CoZn (P-6m2), +1.5% biaxial strain in the (0001) plane / PBEsol / wavenumber of the lowest-lying optical phonon at the Brillouin zone centre (negative if imaginary): 137.1 1/cm
orthorhombic VTe (Cmcm) / HSE06 / net spin moment: 0.00 μB per atom
orthorhombic Sc5InN6 (Cmmm), under biaxial strain of +2% in the (100) plane / r2SCAN / conduction-band effective mass: 0.31 m0
tetragonal Ti2Ag (I4/mmm), lattice parameters set to Zr2Ag values / LDA (remark: doubtful) / electronic density of states near the Fermi level (within about 0.2 eV): 0.669 states/eV per atom
Al2Ga2SiO8 (C2/m) / MACE-MPA-0 (machine-learned potential) / G_Hill: 97.38 GPa / polycrystalline Young's modulus (Hill): 245.9 GPa / νH: 0.263 / polycrystalline longitudinal sound velocity: 8.313 km s⁻¹ / polycrystalline transverse sound velocity: 4.716 km s⁻¹ / Debye temperature from elastic wave velocities: 719.9 K
Y2Se3 (R-3m), on the lattice of La2Se3 / PBE+D3(BJ) / G_Hill: 9.74 GPa / polycrystalline Young's modulus (Hill): 21.88 GPa / elastic tensor component C11: 49.80 GPa / elastic tensor component C12: 9.17 GPa / elastic tensor component C13: -0.56 GPa
hexagonal VSnS2Se2 (P-6m2), external pressure of 6 GPa / PBE+D3(BJ) / net spin moment: 0.10 μB per atom
tetragonal Sr2CuO2Br2 (I4/mmm), uniaxially strained by +2.25% along [001] / LAK / electronic density of states near the Fermi level (within about 0.2 eV): 0.118 states/eV per atom
monoclinic Ge4S2SeTe (Pm), under biaxial strain of +2% in the (001) plane / rev-vdW-DF2 / volume per atom: 24.2 Å³/atom
orthorhombic HfTiO4 (Pmn21) / PBE / formation enthalpy: -3.26 eV per atom; vs expt.: HfTiO4 (orthorhombic alpha-PbO2 type, disordered, Pbcn): formation enthalpy = -2034 kJ/mol (powder, 298 K, oxide-melt solution calorimetry with tabulated oxide enthalpies)
rhombohedral SrAl2ZrO6 (R32), external pressure of 4 GPa / PET-OMAD-S (machine-learned potential) / volume per atom: 10.0 Å³/atom
rhombohedral SnSi4CGe4 (R3m) / LDA / lattice parameter a: 3.809 angstrom / c-axis length: 47.35 angstrom / density: 4.468 g/cm3 / mean nearest-neighbour distance: 2.265 angstrom / distance from carbon to the closest atom in its first coordination shell: 1.888 angstrom / longest center-to-vertex distance in the C coordination polyhedron: 1.888 angstrom
C40 CrSi2 / SevenNet-l3i5 (machine-learned potential) (remark: without LO-TO splitting) / ω_max(Γ): 391 1/cm; vs expt.: highest zone-centre phonon = 456 cm⁻¹ (single crystal, 295 K, circularly polarised Raman)
Cr3TiSi4 (R3), on the lattice of Cr3MnSi4 / PBEsol / theoretical band gap Eg: 0.00 eV
orthorhombic TiGeO4 (Cmmm), external pressure of 5 GPa / PBEsol / volume per atom: 9.7 Å³/atom
MgCdF4 (Cmmm) / SevenNet-l3i5 (machine-learned potential) / formation enthalpy: -2.88 eV per atom
rhombohedral ScInGa2O6 (R3), R3-ordered, unlike-pair fraction 38% / PBEsol / total energy minus that of the R3 configuration in which 25% of pairs are unlike: 1.349 meV per atom
orthorhombic CoZrH3 (Cmcm) / rev-vdW-DF2 / theoretical band gap Eg: 0.00 eV
BaCuNiAs2 (I-4m2) / PBEsol / volume per atom: 20.1 Å³/atom
3R-WS2 (R3m), under biaxial strain of -2.25% in the (0001) plane / r2SCAN+D3(BJ) / volume per atom: 17.4 Å³/atom; vs expt.: unstrained WS2 (R3m): volume = 17.74 Å³/atom (diffraction)
Pb2TiSnO6 (P4mm), +1% biaxial strain in the (001) plane / PBEsol / theoretical band gap Eg: 1.68 eV
trigonal LaSc3O6 (P3m1) / PBEsol / direction-averaged hole mass mh (harmonic mean): 1.398 m0
monoclinic Sn4Se5S3 (Cm), Cm-ordered, unlike-pair fraction 50% / r2SCAN+D3(BJ) (remark: doubtful: it includes the strain energy of another functional's geometry) / total energy minus that of the Cm configuration in which 58% of pairs are unlike: -0.560 meV per atom
tetragonal SnS2 (I-42d), under biaxial strain of -1.5% in the (100) plane / HSE06@PBE / theoretical band gap Eg: 2.58 eV; vs expt.: SnS2 (P-3m1): band gap = 2.1 eV (n-type)